{"compound": "Mo1 Se4 Sn1", "space_group": "P2/m, No. 10", "method": "LDA", "near-Fermi-level density of states (DOS, window half-width ≈ 0.2 eV) [states/eV per atom]": 0.577}
{"compound": "elemental selenium", "space_group": "C2/c, No. 15", "system": "P = 4 GPa", "method": "HSE06+D3(BJ)", "calculated minimum direct energy gap [eV]": 1.049, "measured": "Se (P3221) at ambient pressure: smallest direct gap = 1.95 eV (at an unstated temperature)"}
{"compound": "N1 S4 Sr1", "space_group": "P1̄, No. 2", "method": "PBEsol", "density ρ [g/cm³]": 3.139, "mean nearest-neighbour distance [Å]": 1.976, "cell parameter a [Å]": 5.425, "unit cell dimension b [Å]": 5.689, "lattice constant c [Å]": 8.226, "N-site bond length averaged over the 4 nearest neighbours [Å]": 2.024}
{"compound": "C₂H₆Zn", "space_group": "P2₁/c, No. 14", "system": "P = 3 GPa", "method": "HSE06+D3", "maximum distance from H to its first-shell neighbors [Å]": 1.092, "volumetric strain [%]": -19.75}